PBE predicts that a Cd atom occupying an In lattice site (site 2 of 2) in InGaAlN₃ (Cm, no. 8) (1/6 substitution) has a net spin moment of the cell of 0.944 μB and a largest spin moment on one atom of 0.205 μB.
In experiments on SnS (Pnma), a = 11.188, b = 3.977, c = 4.318 Å (295 K, powder XRD, on the paper's own axes) and the density is 5.08 g/cm³ (288 to 298 K). rVV10 predicts that alpha-tin monosulfide (Pnma, no. 62) has a lattice constant a of 11.50 Å, a lattice constant b of 4.067 Å, a lattice constant c of 4.428 Å, a density of 4.835 g/cm³, a mean distance to the nearest neighbour of 2.684 Å and a mean spacing of the layers of 5.750 Å.
revPBE gives germanium-IV(110) (H-terminated 9.8 Å slab) a density of states within about 0.2 eV of the Fermi level of 0.024 states/eV per atom.
PBE+rVV10L predicts that HfAgGe (I4/mmm, no. 139) has a density of states within about 0.4 eV of the Fermi level of 0.276 states/eV per atom.
PBE predicts that Na2CoRuO4 (C2/m) has a shortest distance between two atoms of 2.041 Å.
LDA+SOC gives a Cd atom occupying an Al lattice site in NiAl₂ (P3̄m1, no. 164) (25% Cd-doped) a density of states within about 0.4 eV of the Fermi level of 0.485 states/eV per atom.
PBE gives S substituting for N (next to 3 Ga and 1 In) in InGaN2 (Pmn21) (12.5% S) a computed gap between filled and empty levels of 0.000 eV.
PBEsol predicts that Al₂InGa₃N₆ (P31m, no. 157) has a density of 5.495 g/cm³, a mean distance to the nearest neighbour of 1.931 Å, a lattice constant a of 5.569 Å, a lattice constant c of 5.198 Å and a mean distance from N to its 4 nearest neighbours of 1.967 Å.
LDA predicts that Sc₃AlN₄ (P4̄3m, no. 215) has a volume of 12.9 Å³ per atom.
Experimentally, undoped YTaO4 (P2/c) has a band gap of 5.1 eV (powder, absorption edge and luminescence excitation). LDA gives the neutral Y vacancy in M'-type yttrium tantalate (supercell of 24 atoms) a computed widest gap near the Fermi level of 3.275 eV and a computed gap between filled and empty levels of 0.050 eV.
PBEsol gives Ga2NAs (R3m) a density of states within about 0.4 eV of the Fermi level of 0.146 states/eV per atom.
SCAN gives the (100) surface of LiBeAs (P4/nmm) (11.3 Å film) an electron affinity of 2.82 eV.
PBE+U gives Ni substituting for Zn (site 2 of 2) in MgCd3Zn4O8 (P3m1) (25% Ni) a net spin moment of the cell of 2 μB and a largest spin moment on one atom of 1.793 μB.
r²SCAN+rVV10 predicts that WMo (Cmmm, no. 65) has a density of states within about 0.2 eV of the Fermi level of 0.482 states/eV per atom and a mean Fermi velocity of 8.118 10⁵ m/s.
r2SCAN predicts that CaBaHfZrO6 (Pm) has a mean distance from Hf to its 6 nearest neighbours of 2.080 Å and a mean distance from Zr to its 6 nearest neighbours of 2.100 Å.
HSE06@PBE gives Li₉BiSb₂ (Immm, no. 71) a computed band gap of 1.04 eV.
PBE predicts that Si₂GeSn (Cm, no. 8) has a density of states within about 0.4 eV of the Fermi level of 0.108 states/eV per atom.
PBEsol predicts that Ti₂AlN(112̄0) (P6₃/mmc, no. 194) (5.9 Å thick) has a surface energy of 2.47 J/m².
SCAN predicts that CaMg2WO6 (P21/c) (remark: doubtful: it includes the strain energy of another functional's geometry) has a formation energy of -2.82 eV per atom.
SevenNet-0 (machine-learned potential) gives TiIrO₄(100) (I4̄m2, no. 119) (5.8 Å thick) a surface energy of 0.71 J/m².
PBE predicts that a (100)-oriented surface of ZnSnO₃ (zinc metastannate) (C2/m, no. 12) (12.6 Å thick) has an electron affinity of 5.58 eV.
HSE06@PBE predicts that a slab model of the (112̄0) surface of CdZn₃S₄ (~8 Å thick, indexed on the ordered crystal's axes) has an electron affinity of 3.65 eV.
As measured, ZrCl3 (P63/mcm) has a = 6.384, c = 6.134 Å (powder, Guinier X-ray diffraction). r²SCAN+D3(BJ) gives ZrCl₃ (zirconium trichloride) (P6₃/mcm, no. 193) a lattice constant a of 6.345 Å and a lattice constant c of 6.006 Å.
PBEsol predicts that the (010) surface of GeSnO4 (Cmmm) (10.0 Å film) has a surface energy of 1.17 J/m².